Simulation summary

Cs2HgZrF6 in Fm-3m; r²SCAN; volume 24.4 Å³ per atom
Zr2Ti3ZnSb3 in P63/mcm; PBE; volume 19.4 Å³ per atom
FeO in I41/acd; r2SCAN+U; volume 12.0 Å³ per atom [experimental value: FeO (R-3m): volume 10.04 Å³/atom (12 K, diffraction)]
InSbTe2 in No. 166; PBE; volume 33.0 Å³ per atom
Li13Cr5O18 in C2/c; r2SCAN+U+rVV10; volume 8.2 Å³ per atom
UO2 in No. 64; r²SCAN; volume 13.6 Å³ per atom [experimental value: UO2 (Fm-3m): volume 13.63 Å³/atom (diffraction)]
PbThCl6 in R-3; PBE; volume 34.9 Å³ per atom
K2MnO3 in No. 63; r2SCAN+U; volume 16.7 Å³ per atom
BaAg2GeS4 in No. 23; r²SCAN; volume 23.9 Å³ per atom [experimental value: BaAg2GeS4 (I-42m): volume 23.36 Å³/atom (diffraction)]
Sr2CrRuO6 in No. 225; PBE; volume 11.9 Å³ per atom
ScSn2F7 in Cmcm; r2SCAN+rVV10; volume 17.8 Å³ per atom
TiCo2Sn2 in No. 164; r²SCAN; volume 16.2 Å³ per atom
Ba2UVO6 in Fm-3m; r2SCAN+U; volume 14.7 Å³ per atom
Cs2HfI6 in No. 225; vdW-DF-cx; volume 42.4 Å³ per atom [experimental value: volume 43.46 Å³/atom (diffraction)]
PH2Cl in Pnma; r2SCAN+D4; volume 17.0 Å³ per atom
La3EuO4Se2 in Pm; r²SCAN; volume 20.3 Å³ per atom
Ba2Sn in No. 62; r²SCAN; volume 44.4 Å³ per atom
KCo2O4 in No. 11; r²SCAN; volume 12.1 Å³ per atom
Mn5O6 in No. 12; r²SCAN; volume 10.8 Å³ per atom
GdHfSn in No. 62; r²SCAN; volume 26.2 Å³ per atom
TaRhSn in No. 194; r²SCAN; volume 17.2 Å³ per atom
La3Ir2Pt in No. 167; r²SCAN; volume 25.6 Å³ per atom
Li3MnPS in No. 24; r²SCAN; volume 16.2 Å³ per atom
MgGeF6 in No. 148; r2SCAN+rVV10; volume 11.4 Å³ per atom
BiAl4Se5 in No. 25; r2SCAN+rVV10; volume 26.2 Å³ per atom
Li4Fe3AlO8 in R-3m; r2SCAN+U; volume 8.9 Å³ per atom
Co3CrO8H4 in No. 146; r2SCAN+rVV10; volume 6.7 Å³ per atom
YPd2As2 in No. 139; r²SCAN; volume 18.5 Å³ per atom
AuTeCl7 in P-1; r2SCAN+D4; volume 28.6 Å³ per atom [experimental value: volume 28.47 Å³/atom (diffraction)]
CaTm2Se4 in No. 10; r2SCAN+rVV10; volume 27.1 Å³ per atom
KLiS in No. 129; PBE; volume 21.9 Å³ per atom
Na2C2O4 in No. 71; PBE0; volume 12.3 Å³ per atom [experimental value: Na2C2O4 (P21/c): volume 11.92 Å³/atom (295 K, diffraction)]